DFT results

compound; space group; functional; remark; net spin moment [μ_B/atom]; measured
NdCu3Fe4O12; Im-3; r2SCAN+U; 4f moments left out; 0.0; -
rubidium magnesium phosphide (RbMg4P3); P4/mmm; r2SCAN+rVV10; -; 0.0; -
BaSn2Bi; Cm; PBEsol; -; 0.0; -
V2Si2O7; Fd-3m; HSE06; the magnetic order is undecided; 0.4; -
tin oxide (Sn2O3); R-3; vdW-DF3-opt2; -; 0.0; -
double perovskite Ba2ErNbO6; -; r2SCAN0; 4f moments left out; 0.0; -
zinc-blende CdS; F-43m; HSE06; -; 0.0; -
intermetallic HgSn2Bi2; I4/mmm; r2SCAN+rVV10; -; 0.0; -
ikunolite (Bi4S3); R-3m; optB86b-vdW; -; 0.0; -
intermetallic BaZnSn3; I4mm; r2SCAN; -; 0.0; -
GdAgSn; P63mc; r2SCAN; -; 0.0; -
intermetallic TaRu6Al5; Cmmm; r2SCAN; -; 0.0; -
InSiTe3; R-3; r2SCAN+rVV10; -; 0.0; -
intermetallic Th3Au; Cmcm; r2SCAN+rVV10; -; 0.0; -
PrLuO3 perovskite; -; r2SCANh; 4f moments left out; 0.0; -
CrB-type ZrAl; -; r2SCAN; -; 0.0; -
intermetallic Pd5Hg2In; I4/mmm; r2SCAN; -; 0.0; -
intermetallic Sc5Mo2; I4/mmm; r2SCAN; the magnetic order is undecided; 0.4; -
mercury zinc sulfide (HgZn2S3); Cmc21; r2SCAN+rVV10; -; 0.0; -
intermetallic TbCo4Ga; P6/mmm; r2SCAN; 4f moments left out; 0.0; TbCo4Ga (alloy, P6/mmm): saturation moment per atom = 0.6667 μB (4 K, magnetisation to 9 T)
V3N2; C2/m; r2SCAN; -; 0.0; -
cristobalite-like GeSe2; I-42d; r2SCAN+rVV10; -; 0.0; -
MoOs2; C2/m; r2SCAN; -; 0.0; -
double perovskite Sr2AlTaO6; -; HSE06; -; 0.0; -
strontium niobium oxide (SrNb7O9); P4/mmm; r2SCAN; -; 0.0; -
holmium lead carbide (Ho2PbC); P63/mmc; r2SCAN; 4f moments left out; 0.0; -
yttrium selenide (YSe2); C2/m; r2SCAN; -; 0.0; -
lithium bismuth iron oxide (Li5Bi2Fe3O10); P1; r2SCAN+U; -; 0.0; -
Au3SnP7; P21/m; r2SCAN; -; 0.0; -
lithium nickel manganese oxide (Li4Ni3Mn5O16); P2/m; HSE06; -; 0.5; -
Y2SbTe; P4/mmm; r2SCAN; -; 0.0; -
Ba(ClO3)2; Fdd2; r2SCANh; -; 0.0; -